Calculated properties

CuB2S4O16 in P-1
functional: DFT-r2SCAN
remark: without LO-TO splitting
ω<sub>max</sub>(Γ): 1381 1/cm

LaYV<sub>2</sub>O<sub>8</sub> in No. 119
functional: DFT-r2SCAN
remark: without LO-TO splitting
ω<sub>max</sub>(Γ): 907 1/cm

K<sub>3</sub>Ce(PO<sub>4</sub>)<sub>2</sub> in No. 11
functional: r2SCAN+U
remark: has imaginary modes; without LO-TO splitting
ω<sub>max</sub>(Γ): 1105 1/cm

MgFeIrO<sub>6</sub> in No. 163
functional: r2SCAN+U
remark: without LO-TO splitting
ω<sub>max</sub>(Γ): 740 1/cm

tetragonal rutile vanadium dioxide
functional: PBEsol+U
remark: has imaginary modes; without LO-TO splitting
ω<sub>max</sub>(Γ): 799 1/cm
lab value: VO2 (low-temperature phase, P21/c): highest zone-centre phonon 710 cm⁻¹ (infrared-active, E perpendicular to a_m, infrared spectroscopy)

Ba<sub>2</sub>MnSe<sub>2</sub>F<sub>2</sub> in No. 115
functional: DFT-r2SCAN
remark: without LO-TO splitting
ω<sub>max</sub>(Γ): 288 1/cm

La<sub>4</sub>O<sub>4</sub>S<sub>3</sub> in No. 38
functional: DFT-r2SCAN
remark: without LO-TO splitting
ω<sub>max</sub>(Γ): 497 1/cm

copper pyrovanadate (Cu<sub>2</sub>V<sub>2</sub>O<sub>7</sub>) in No. 43
functional: DFT-r2SCAN
remark: without LO-TO splitting
ω<sub>max</sub>(Γ): 979 1/cm

marcasite-type iron diphosphide in No. 58
functional: DFT-r2SCAN
remark: without LO-TO splitting
ω<sub>max</sub>(Γ): 497 1/cm

CaIn<sub>2</sub>CrF<sub>6</sub> in No. 59
functional: r2SCAN+U
remark: has imaginary modes; without LO-TO splitting
ω<sub>max</sub>(Γ): 518 1/cm

carlfriesite (CaTe<sub>3</sub>O<sub>8</sub>)
functional: DFT-r2SCAN
remark: without LO-TO splitting
ω<sub>max</sub>(Γ): 752 1/cm

La3Cu4P4O2 in I4/mmm
functional: DFT-r2SCAN
remark: without LO-TO splitting
ω<sub>max</sub>(Γ): 442 1/cm

ThPb<sub>3</sub> in No. 221
functional: DFT-r2SCAN
remark: without LO-TO splitting
ω<sub>max</sub>(Γ): 103 1/cm

CdSiN<sub>2</sub> in No. 33
functional: DFT-r2SCAN
remark: without LO-TO splitting
ω<sub>max</sub>(Γ): 968 1/cm

Cu2InF6 in Pnnm
functional: DFT-r2SCAN
remark: without LO-TO splitting
ω<sub>max</sub>(Γ): 506 1/cm

AsSO5 in P-1
functional: DFT-r2SCAN
remark: has imaginary modes; without LO-TO splitting
ω<sub>max</sub>(Γ): 1150 1/cm

NASICON-type AgSn<sub>2</sub>(PO<sub>4</sub>)<sub>3</sub>
functional: DFT-r2SCAN
remark: has imaginary modes; without LO-TO splitting
ω<sub>max</sub>(Γ): 1217 1/cm

Mg<sub>3</sub>Au in No. 165
functional: DFT-r2SCAN
remark: has imaginary modes; without LO-TO splitting
ω<sub>max</sub>(Γ): 317 1/cm

DyNiBi in No. 216
functional: DFT-r2SCAN
remark: without LO-TO splitting
ω<sub>max</sub>(Γ): 166 1/cm

iron telluride (FeTe) in No. 67
functional: r2SCAN+rVV10
remark: without LO-TO splitting
ω<sub>max</sub>(Γ): 254 1/cm

Cs<sub>3</sub>Rb<sub>2</sub>NpS<sub>6</sub> in No. 12
functional: r2SCAN+rVV10
remark: without LO-TO splitting
ω<sub>max</sub>(Γ): 337 1/cm

Ba<sub>2</sub>VO<sub>4</sub> in No. 139
functional: r2SCAN+U
remark: has imaginary modes; without LO-TO splitting
ω<sub>max</sub>(Γ): 566 1/cm

Rb<sub>3</sub>NbS<sub>4</sub> in No. 62
functional: r2SCAN+rVV10
remark: without LO-TO splitting
ω<sub>max</sub>(Γ): 460 1/cm

kyawthuite (bismuth antimonate) in No. 15
functional: DFT-r2SCAN
remark: without LO-TO splitting
ω<sub>max</sub>(Γ): 678 1/cm
lab value: highest zone-centre phonon 783 cm⁻¹ (powder, Raman)

NiScAlO4 in Imma
functional: r2SCAN+U
remark: without LO-TO splitting
ω<sub>max</sub>(Γ): 740 1/cm

MnHfO<sub>4</sub> in No. 13
functional: r2SCAN+U
remark: without LO-TO splitting
ω<sub>max</sub>(Γ): 762 1/cm

FeAs<sub>2</sub>O<sub>6</sub> in No. 12
functional: r2SCAN+U
remark: without LO-TO splitting
ω<sub>max</sub>(Γ): 744 1/cm

Ni2In-type barium fluoride
functional: DFT-r2SCAN
remark: has imaginary modes; without LO-TO splitting
ω<sub>max</sub>(Γ): 321 1/cm
lab value: BaF2 (fluorite, Fm-3m): highest zone-centre phonon 240.9 cm⁻¹ (single crystal, 300 K, Raman spectroscopy)

Sr<sub>2</sub>Mg<sub>3</sub>H<sub>10</sub> in No. 12
functional: DFT-r2SCAN
remark: has imaginary modes; without LO-TO splitting
ω<sub>max</sub>(Γ): 1525 1/cm

Ba<sub>2</sub>CrWO<sub>6</sub> in No. 139
functional: r2SCAN+U
remark: without LO-TO splitting
ω<sub>max</sub>(Γ): 804 1/cm

SrVO<sub>3</sub> in No. 140
functional: r2SCAN+U
remark: without LO-TO splitting
ω<sub>max</sub>(Γ): 746 1/cm

DyRhIn in No. 189
functional: DFT-r2SCAN
remark: has imaginary modes; without LO-TO splitting
ω<sub>max</sub>(Γ): 185 1/cm